First-principles data

According to HSE06 hybrid DFT, InAl4As2Sb3 (space group Cm) ([010] axis strained uniaxially by +1%) has a volume of 27.7 Å³/atom.

At the r2SCAN meta-GGA level, fluorite-type BaBr2 (space group Fm-3m) shows a volume of 38.4 Å³/atom. As measured, BaBr2 (Pnma) has a volume of 33.90 Å³/atom (diffraction).

According to HSE06 hybrid DFT, MgZnSi2Sb2P2 (space group C2) has a volume of 24.0 Å³/atom.

At the PET-OMAD-S (machine-learned potential) level, Ti2Pt2GeSi (space group P-4m2) shows a volume of 16.9 Å³/atom.

At the r2SCAN meta-GGA level, Pb3CdTe4 (space group Pmmm) shows a volume of 33.2 Å³/atom.

According to HISS, Nb3Co2Cu (space group P-3m1) ([11-20] axis strained uniaxially by +1%) has a volume of 14.0 Å³/atom.

According to MACE-MPA-0 (machine-learned potential), Sc2NiPd (space group P4/mmm) has a volume of 17.0 Å³/atom.

At the DFT (PBEsol) level, InAl2N3 (space group Imm2) (+2.4% biaxial strain in the (001) plane) shows a volume of 12.1 Å³/atom.